Benchmark for TlCrS2 (R3m)

### Volume
| source | value | notes |
|---|---|---|
| DFT-PBE | 22.05 Å³/atom | calculated |
| HSE06+D3 | 20.14 Å³/atom | calculated |
| MACE-MPA-0 (machine-learned potential) | 22.77 Å³/atom | calculated |
| r²SCAN+rVV10 | 20.36 Å³/atom | calculated |
| PW91 | 22.27 Å³/atom | calculated |
| DFT-r2SCAN | 20.73 Å³/atom | calculated |
| experiment | 19.80 Å³/atom | diffraction |

### Lattice constant a
| source | value | notes |
|---|---|---|
| DFT-PBE | 3.556 Å | calculated |
| experiment | 3.538 Å | - |

### Lattice constant c
| source | value | notes |
|---|---|---|
| DFT-PBE | 24.16 Å | calculated |
| experiment | 21.92 Å | diffraction |